Calculated properties

formula, symmetry, system, theory, remark, result, lab value
VAgFr2Se4, Fddd, -, r2SCAN+rVV10, -, density ρ 5.55 g/cm3; energy relative to competing phases -33 meV per atom, -
RuHg7Mg8Se8S8, Cm, -, r2SCAN+rVV10, -, E_f -0.81 eV atom⁻¹, -
In2Se2S, R3m, -, HSE, -, calculated bandgap 1.60 eV, -
AlBe2CuTe3Se, P1, -, HSE, -, E_f -0.57 eV atom⁻¹, -
Fe5Sn3, P63/mcm, -, r²SCAN, -, calculated bandgap 0.00 eV, -
kesterite-type SnZnCu2Se4, -, -, r²SCAN, -, G-modulus 27 GPa; Young modulus 71 GPa, -
RbYO2, P63/mmc, -, r2SCAN+rVV10, -, G-modulus 51 GPa; Young modulus 130 GPa, -
Tc2Ca2LiCsO10, P4/nmm, -, r²SCAN, -, E_f -2.15 eV atom⁻¹, -
Y7ScO12, C2/c, -, HSE, -, calculated bandgap 5.57 eV, -
Sc4HfSiO4(AsO4)4, Imma, -, r²SCAN, -, G-modulus 82 GPa; Young modulus 214 GPa, -
monoclinic Nb12O29(001), -, -, r²SCAN, -, surface energy 0.58 J/m^2, -
Rb4MgW2O6F6, R-3m, (0001) surface, r²SCAN, -, ionization potential (IP) 6.31 eV, -
Nb2Li6O7, P-1, -, HSE06 with spin-orbit coupling, -, difference between the direct and fundamental band gaps (HSE06+SOC) 0.16 eV; SOC-induced band gap narrowing (HSE06) 0.00 eV, -
Sn15Cd8TcMg8As32, P-4, -, r2SCAN+rVV10, -, magnetization M 0.00 μB per atom, -
Pt21Ru3Y8, Fm-3m, -, r²SCAN, -, E_f -0.91 eV atom⁻¹, -
Ga6Ba4As12Te, I-43m, -, HSE, -, calculated minimum direct energy gap 0.59 eV, -
MoY2O6, P2/c, -, r2SCAN+U, -, volume 12.4 Å³/atom, MoY2O6 (C2/c): volume 12.70 Å³/atom (diffraction)
Ti7K4O14, P2_1, -, r²SCAN, the magnetic order is undecided, magnetization M 0.00 μB per atom, -
Tm6CuSb2, P-62m, face: (0 0 1), r²SCAN, -, Wulff-averaged surface energy 1.08 J/m^2; largest {hkl} Wulff area fraction 38 %; Wulff shape flatness 1; elongation of the Wulff shape 1.1; sphericity of the equilibrium crystal shape 0.97, -
Zn2BPN4, I-4, -, r²SCAN, -, calculated minimum direct energy gap 4.02 eV, -
N3H12NaSn4F12, P1, -, HSEsol, -, calculated bandgap 4.71 eV, -
cubic double perovskite WZnBa2O6, -, -, r²SCAN, -, density ρ 7.66 g/cm3; energy relative to competing phases -18 meV per atom; crystal binding energy relative to isolated atoms 5.74 eV atom⁻¹, -
Ba2Ge3SiO10, C2/m, -, HSE, -, "min[E_CB2(k) − E_CB1(k)] for k near the CBM (HSE06, up to 5 eV) 0.50 eV", -
Ni7FeVZr7As8, Pm, -, r²SCAN, -, B0 163 GPa, -